Computed values

In2Ga2PAs3 in R3m (+3% biaxial strain in the (10-10) plane) was studied in r2SCAN (remark: without LO-TO splitting), where its highest Γ-point phonon frequency equals 310 1/cm.

Within r2SCAN, Co3NiCu8 in P-3m1 (remark: without LO-TO splitting) is found to have a highest Γ-point phonon frequency of 274 1/cm.

Ag2InGaTe4 in I-4 was studied in HSE06 (remark: without LO-TO splitting), where its highest Γ-point phonon frequency equals 198 1/cm.

Within HISS, hexagonal Lu1 P2 Ta1 in #194 (remark: without LO-TO splitting) is found to have a highest Γ-point phonon frequency of 402 1/cm.

Within rVV10, rhombohedral As1 Cd1 I1 Sr1 in #166 (under biaxial strain of +2% in the (0001) plane, other dimensions fixed) (remark: without LO-TO splitting) is found to have a highest Γ-point phonon frequency of 161 1/cm.

Within r2SCAN, orthorhombic Cr5 Cu1 in #65 (remark: without LO-TO splitting) is found to have a highest Γ-point phonon frequency of 351 1/cm.

Within PET-MAD-S 1.6 (machine-learned potential), NbHfC in P3m1 (remark: without LO-TO splitting) is found to have a highest Γ-point phonon frequency of 551 1/cm.

Within SevenNet-l3i5 (machine-learned potential), monoclinic Cs2 Mg2 S4 Sr1 in #12 (remark: without LO-TO splitting) is found to have a highest Γ-point phonon frequency of 371 1/cm.

trigonal As3 B4 In2 N3 in #156 was studied in r2SCAN (remark: without LO-TO splitting), where its highest Γ-point phonon frequency equals 1058 1/cm.

rhombohedral Al1 Cu1 Mo2 Ru4 in #166 was studied in PBEsol (remark: without LO-TO splitting), where its highest Γ-point phonon frequency equals 345 1/cm.

3R-NbS2 was studied in optB88-vdW (remark: without LO-TO splitting), where its highest Γ-point phonon frequency equals 377 1/cm. Experimentally, NbS2 (R3m) has a highest zone-centre phonon of 450 cm⁻¹ (3-layer polytype, Raman spectroscopy).

orthorhombic Cd2 Hg3 S3 Se2 in #44 ((001) biaxial strain, ε = +1.2%) was studied in r2SCAN (remark: without LO-TO splitting), where its highest Γ-point phonon frequency equals 259 1/cm.

Within PBEsol, cubic Fe3 V1 in #221 (uniaxial [111] strain of -0.5%) (remark: doubtful; without LO-TO splitting) is found to have a highest Γ-point phonon frequency of 333 1/cm.

triclinic Ba1 Pt1 Te6 in #2 was studied in SevenNet-l3i5 (machine-learned potential) (remark: without LO-TO splitting), where its highest Γ-point phonon frequency equals 168 1/cm.

FrCs4HBr4 in I4/m (+3% uniaxial strain along [100]) was studied in r2SCAN (remark: without LO-TO splitting), where its highest Γ-point phonon frequency equals 396 1/cm.

CsO2F2 in C2/m was studied in HSE06 (remark: doubtful: it relaxed to a cell whose proportions differ from the given one's by over 8%; without LO-TO splitting), where its highest Γ-point phonon frequency equals 1768 1/cm.

rhombohedral Ca2 Ga1 O6 Pt1 in #148 (under an applied pressure of 4 GPa) was studied in MACE-MPA-0 (machine-learned potential) (remark: without LO-TO splitting), where its highest Γ-point phonon frequency equals 675 1/cm.

Within PET-OMat-S (machine-learned potential), rhombohedral Bi2 Cu1 O6 Ru1 in #146 (under an applied pressure of 6 GPa) (remark: not the ground state; without LO-TO splitting) is found to have a highest Γ-point phonon frequency of 590 1/cm.

Within rVV10, monoclinic In1 Se1 in #12 (remark: without LO-TO splitting) is found to have a highest Γ-point phonon frequency of 214 1/cm. In experiments on In1 Se1 (γ (3R), R3m), the highest zone-centre phonon is 225 cm⁻¹ (single crystal, A1 nonpolar mode, Raman scattering).

trigonal Ni3 Si3 Ti2 Zr1 in #156 ((0001) biaxial strain, ε = +1.5%) was studied in PBEsol (remark: without LO-TO splitting), where its highest Γ-point phonon frequency equals 359 1/cm.

Within PET-MAD-S 1.6 (machine-learned potential), monoclinic Ge1 Mo1 Si3 V1 in #8 ((100) biaxial strain, ε = +1.5%) (remark: without LO-TO splitting) is found to have a highest Γ-point phonon frequency of 400 1/cm.

orthorhombic Au1 C1 N1 O1 in #63 was studied in PBEsol+D3(BJ) (remark: without LO-TO splitting), where its highest Γ-point phonon frequency equals 2152 1/cm.

tetragonal Ag1 Ga2 Na1 Te4 in #82 ((001) biaxial strain, ε = -0.75%) was studied in HSE06 (remark: without LO-TO splitting), where its highest Γ-point phonon frequency equals 207 1/cm.

Within PBEsol, rhombohedral In1 Lu1 Se2 in #160 ((0001) biaxial strain, ε = +0.5%) (remark: without LO-TO splitting) is found to have a highest Γ-point phonon frequency of 163 1/cm.